WAs₂ [No. 139]
functional: PBE+D3(BJ)
remark: without LO-TO splitting
highest optical phonon frequency at Γ: 210 cm^-1

double perovskite Ba₂YNbO₆, +1% biaxial strain parallel to (111)
functional: HSE06@PBE
computed bandgap energy: 4.72 eV
experiment: unstrained Ba2YNbO6 (Fm-3m): band gap = 3.8 eV (powder, diffuse reflectance)

Zn₂SnSiO₆ [No. 146]
functional: MACE-MPA-0+D3(BJ) (machine-learned potential)
atomic volume: 10.4 Å³ per atom

Ca₂TaO₄ [No. 64]
functional: DFT (r2SCAN)
atomic volume: 13.3 Å³ per atom

Pt₃SeS₅, 2D form, under an in-plane biaxial strain of +0.75%
functional: RPBE
remark: doubtful
electron affinity: 4.32 eV

Y₃InS₃Se₃ [No. 160]
functional: PBE+D3(BJ)
atomic volume: 25.5 Å³ per atom

ordered W₀.₅Mo₀.₅O₃ [No. 51]
functional: DFT (PBEsol)
remark: doubtful: the gap is so narrow that the bands may be inverted
hole effective mass (harmonic mean over directions): 1.710 m0

InSc₃O₆ [No. 6]
functional: DFT (r2SCAN)
shortest bond length from O to its first coordination sphere: 1.976 Å
maximum distance from O to its first-shell neighbors: 2.307 Å